Simulation summary

Compound & Space group & System & Functional & Remark & Computed widest gap near the Fermi level [eV] & Computed gap between filled and empty levels [eV] & measured \\
\hline
RbGaP & C2/m & Te substituting for P, 1 in 12 & hybrid DFT (HSE06) & - & 0.699 & 0.000 & - \\
Cl2 Co1 S2 & C2/m & - & hybrid DFT (HSE06) & - & 1.415 & 1.415 & - \\
Ag1 As2 Cu1 Sr2 & P$\bar{6}$m2 & bismuth substituting for arsenic (BiAs) (next to 3 Ag), 1/24 substitution & hybrid DFT (HSE06) & - & 0.522 & 0.522 & - \\
Pb5 Sn1 Te6 & P2/m & sulfur substituting for tellurium (STe) (site 2 of 4), 1/12 substitution & rev-vdW-DF2 & doubtful: the cells may differ in a second way, such as a distortion that only some of them made, so their differences needn't come from the stated change & 0.561 & 0.561 & - \\
La2 N3 O1 Ta1 & Immm & - & hybrid DFT (HSE06) & - & 1.267 & 1.267 & - \\
Mg1 O6 V2 & C2/m & phosphorus substituting for oxygen (P$_\text{O}$) (5-fold site), 1/36 substitution & r2SCAN0 & doubtful & 3.017 & 3.017 & - \\
S1 Zr1 & I4$_1$md & - & hybrid DFT (HSE06) & - & 0.353 & 0.353 & S1 Zr1 (NaCl type, Fm-3m): band gap 0 eV (a metal, no gap) \\
S1 Te1 & P2$_1$2$_1$2$_1$ & phosphorus substituting for tellurium (PTe) (site 2 of 2), 1/16 substitution & DFT (LDA) & - & 0.537 & 0.000 & - \\
Cd2 Mg3 O8 Zn3 & Pm & - & HISS & - & 3.041 & 3.041 & - \\
Ag2 Cd1 S4 Si1 & Pmn2$_1$ & platinum substituting for cadmium (PtCd), 1/4 substitution & hybrid DFT (HSE06) & - & 1.174 & 1.174 & undoped Ag2 Cd1 S4 Si1 (Pmn21): band gap 2.56 eV (powder, diffuse reflectance) \\
brownmillerite-type Ca$_2$Al$_2$O$_5$ & - & platinum substituting for calcium (PtCa), 1/8 substitution & hybrid DFT (HSE06) & - & 3.785 & 3.785 & - \\
Bi2 O1 S2 & P4/nmm & - & rVV10 & - & 0.930 & 0.930 & optical gap 0.99 eV (from a Tauc plot that assumes a direct transition, at an unstated temperature, by diffuse reflectance, on a powder) \\